Simulation summary

RhLaSiN (space group #129), (100)-oriented surface, 7.9 Å thick film; rMGGAC; work function Φ 3.04 eV
IrAsTe (space group #29), (010)-oriented surface, 18.5 Å thick film; r2SCAN; ionization energy 5.11 eV
Ba2RuRhGe2 (space group P-4m2), Pt substituting for Rh, 1 in 4; PET-OMat-S (machine-learned potential); ΔE_sub -0.14 eV
Al6Zn2Rh (space group #189), (10-10)-oriented surface, 6.1 Å thick film; LDA; density of states N(E) averaged over approximately E_F ± 0.2 eV 0.439 states/eV per atom
AuNiPd2 (space group #166), (11-20)-oriented surface, 8.3 Å thick film; AM05; work function Φ 4.60 eV
InNi3 (space group #221), point defect W(In), 1/8 substitution; r2SCAN+rVV10; density of states N(E) averaged over approximately E_F ± 0.4 eV 0.708 states/eV per atom; degree of spin polarisation around E_F -37.87 %; total spin magnetic moment of the cell 4.396 μB; largest atomic spin magnetic moment 0.232 μB
ZnCaP (space group #12); PBEsol; calculated lowest direct band-gap energy E_dir 0.723 eV
kesterite CZGeS; LDA; calculated maximum bandgap in the neighbourhood of the Fermi energy 0.635 eV; calculated ε(lowest unoccupied) − ε(highest occupied) 0.635 eV [measured: band gap = 2.11 eV (10 K, optical transmission)]